Computed values

MACE-MPA-0 (machine-learned potential) predicts that CuPt-ordered GaAlAs2 [R3m] (ε_[0001] = -1.5%, uniaxial) (remark: without LO-TO splitting) has a highest zone-center phonon of 333 cm-1.
PBE predicts that HfZrSe4 [I-4m2] (ε_[001] = -3%, uniaxial) (remark: without LO-TO splitting) has a highest zone-center phonon of 208 cm-1.
PBE gives α-titanium (+1.5% biaxial strain parallel to (0001), zero out-of-plane strain) (remark: without LO-TO splitting) a highest zone-center phonon of 171 cm-1.
LDA predicts that MoSSe [P-6m2] (-2% (0001) biaxial strain) (remark: without LO-TO splitting) has a highest zone-center phonon of 474 cm-1. In the lab, MoSSe (Janus 2H-type monolayer, P3m1) shows a highest zone-centre phonon of 441 cm⁻¹ (monolayer, 298 K, Raman).
r2SCAN predicts that rutile titanium dioxide (ε_[001] = +2%, uniaxial) (remark: without LO-TO splitting) has a highest zone-center phonon of 812 cm-1. In the lab, unstrained TiO2 (rutile, P42/mnm) shows a highest zone-centre phonon of 826 cm⁻¹ (B2g, highest Raman-active mode).
PBEsol predicts that MgZnO2 [R-3m] (ε_[1-100] = -1%, uniaxial) (remark: without LO-TO splitting) has a highest zone-center phonon of 538 cm-1.
PBEsol predicts that RuAsSb [Pmn21] (remark: without LO-TO splitting) has a highest zone-center phonon of 288 cm-1.
PBE gives zinc blende gallium nitride [F-43m] (remark: without LO-TO splitting) a highest zone-center phonon of 517 cm-1. In the lab, it shows a highest zone-centre phonon of 552 cm⁻¹.
PBE predicts that B2 RuAl [Pm-3m] (remark: without LO-TO splitting) has a highest zone-center phonon of 309 cm-1.
PBEsol predicts that rhombohedral perovskite lanthanum aluminate (ε_[0001] = +2%, uniaxial) (remark: without LO-TO splitting) has a highest zone-center phonon of 744 cm-1.
PBEsol gives tetragonal palladium(II) fluoride (remark: without LO-TO splitting) a highest zone-center phonon of 391 cm-1.
PBE predicts that InGaN2 [P3m1] (remark: without LO-TO splitting) has a highest zone-center phonon of 619 cm-1.